DFT results

MS2 run on BN (F-43m) finished: m_h* (harmonic average over directions) = 0.522 m₀
PBEsol run on tetragonal SrAg2Si2 (#139), -1% biaxial strain parallel to (001) finished: density of states N(E) averaged over approximately E_F ± 0.2 eV = 0.278 states/eV per atom, E_strain = 1.484 meV/atom, avg. in-plane stress (+ = tension) = -1.264 GPa
LDA run on tetragonal ordered Hf0.5Zr0.5O2 (#88) finished: E_f = -3.82 eV atom⁻¹
PBE+U run on orthorhombic GdFe2Ga2Al8 (#63) finished: largest atomic spin magnetic moment = 6.920 Bohr magnetons
rev-vdW-DF2 run on AlB2N3 (Cmcm), at 8 GPa finished: a-axis lattice constant = 2.652 angstrom, lattice parameter b = 14.30 angstrom, cell length c = 5.770 angstrom, mass density = 2.751 g/cc, mean nearest-neighbor separation = 1.479 angstrom, min. Al–1NN distance = 1.712 angstrom
r2SCAN run on trigonal ordered CuIn0.5Al0.5O2 (#164), uniaxial [1-100] strain of +2.4% finished: atomic volume = 11.9 A^3/atom
PBEsol run on cubic MnPtAgGa (#216) finished: magnetic moment per atom = 0.98 μB per atom
PBE run on orthorhombic ordered Sn0.5Ge0.25Si0.25 (#25) finished: lowest zone-centre optic mode frequency (negative when imaginary) = 55.22 cm⁻¹
PBE run on TiSiC2 (P63mc), -4.5% uniaxial strain along [1-100], other dimensions held finished: mean nearest-neighbor separation = 1.894 angstrom, min. C–1NN distance = 1.871 angstrom, longest C–X distance (X = first-shell neighbor) = 2.097 angstrom
PBE run on monoclinic ordered TiSi0.5Ge0.5 (#12), -1% biaxial strain parallel to (001) finished: density of states N(E) averaged over approximately E_F ± 0.2 eV = 0.584 states/eV per atom, E_strain = 1.968 meV/atom, avg. in-plane stress (+ = tension) = -1.968 GPa
rev-vdW-DF2 run on FeNbSe4 (P2/m) finished: E_f = -0.53 eV atom⁻¹
PBEsol run on monoclinic CaBrCl (#10), -2.4% biaxial strain parallel to (001) finished: atomic volume = 29.4 A^3/atom
r2SCAN run on trigonal La2Y2Sc2O9 (#156) finished: atomic volume = 13.7 A^3/atom
HSE06@PBE run on c-BP, uniaxial [110] strain of -3% finished: computed minimum direct band gap = 3.782 eV; vs experiment: BP (F-43m): smallest direct gap 4.25 eV (film, photo- and electroreflectance)
r2SCAN run on WSTe, sheet (remark: doubtful) finished: conduction band minimum below the vacuum level = 3.66 eV
PET-OMAD-S (machine-learned potential) run on orthorhombic Cu3Ag3Sn2 (#25) finished: atomic volume = 16.1 A^3/atom